formula, space group, system, observed, functional, remark, result
Ba1 O2 Zn1, P3_121, -, -, B3LYP, -, net magnetic moment 0.00 μB/atom
YVO2(SeO3)2, P21/c, -, -, "AMSET without the carriers' screening of phonons (r2SCAN's bands fitted to HSE06's, with spin-orbit coupling)", -, Seebeck coefficient with 10¹⁹ electrons per cm³ at 900 K by AMSET -589 μV/K; share of polar phonons in the pure crystal's scattering of electrons at 900 K 35 %
Br1 Mo1 Nd1 O4, P-1, -, -, HSE06, 4f moments left out, net magnetic moment 0.00 μB/atom
In4 S9 Sb2, P-3c1, -, -, HSE06, -, calculated band gap 1.45 eV
Li1 Se8 Sn4, F-43m, -, -, r2SCAN, -, bulk modulus 40 GPa
LiScGe2O6 pyroxene, -, -, -, "Meep, on r2SCAN with the gap of HSE06", -, wire-grid extinction ratio at 193 nm 4.2 dB; wire-grid transmittance at 193 nm 76 %
pseudobrookite-type CoTi2O5, -, -, -, "r2SCAN+U with the gap of HSE06, with independent particles", -, film's extinction coefficient k at 248 nm 0.82; film's refractive index n at 248 nm 2.77
Mo1 O6 Sr2 Zn1, P2_1/c, -, "Mo1 O6 Sr2 Zn1 (I4/m): band gap = 2.7 eV (powder, diffuse reflectance)", r2SCAN, -, calculated band gap 2.53 eV
Lu4 O9 Ra3, R-3, -, -, r2SCAN, -, formation energy -3.42 eV/atom
Ag2 Bi1 Ca5, I4/mcm, -, -, r2SCAN, -, volume 30.5 Å³/atom
La3 Rh1 Sn1, Pnma, -, -, r2SCAN, -, density 6.46 g/cm³; energy above competing phases 78 meV/atom; cohesive energy 4.83 eV/atom; states at Fermi level 0.96 per eV per atom
Bi1 Sc1 Se3, P2_1/m, -, -, "HSE06, on the structure from r2SCAN+rVV10", -, electronic permittivity in HSE06 9.61
Ge3 Nb1 Ti4, P-31m, spin-orbit: if heavy, -, isotropic Eliashberg theory in r2SCAN, -, "superconducting temperature by isotropic Eliashberg theory in r2SCAN, with any correction for spin-orbit coupling 0.4 K"
Si1 Ti2, I4/mcm, -, -, r2SCAN, -, volume 15.4 Å³/atom
Sr2GeSe4, Ama2, -, band gap = 2.0 eV (optical), r2SCAN+rVV10, -, calculated band gap 2.12 eV
As1 Ba1 F1 Zn1, P4/nmm, "temperature: 300, carriers: electrons, doping: 19", -, r2SCAN, -, "ratio of the best axis's peak power factor with electrons at 300 K by AMSET to the worst axis's at that doping 146.0; peak figure of merit with electrons at 300 K for an assumed lattice 0.18; electrons' deformation potential 4.1 eV; electronic permittivity, as AMSET was given it 6.9; static permittivity, as AMSET was given it 16.8"